DFT results

B2In3N7Sc2 (I4mm) was studied in r2SCAN, where its density of electronic states g(E) within roughly 0.4 eV on either side of the Fermi level equals 0.276 states/eV per atom. Within SevenNet-0 (machine-learned potential), CuF5Hg (C2/m) is found to have a Voigt–Reuss–Hill shear modulus of 16.51 GPa, an E_Hill of 43.22 GPa, a Hill-averaged Poisson ratio of 0.309, a longitudinal acoustic velocity (polycrystalline average) of 3.192 km/s, an aggregate shear-wave velocity VS of 1.677 km/s and a Debye temperature from elastic constants of 228.9 K. AsPSr2Zn (Cmc21) was studied in HSE06, where its calculated direct gap Eg,dir equals 1.312 eV. Within r2SCAN+D3(BJ), Se2Si (Ibam) (under an applied pressure of 2 GPa) is found to have a mean atomic volume of 25.1 A^3/atom. Measurements on Se2Si (Ibam) at ambient pressure find a volume of 28.28 Å³/atom (diffraction).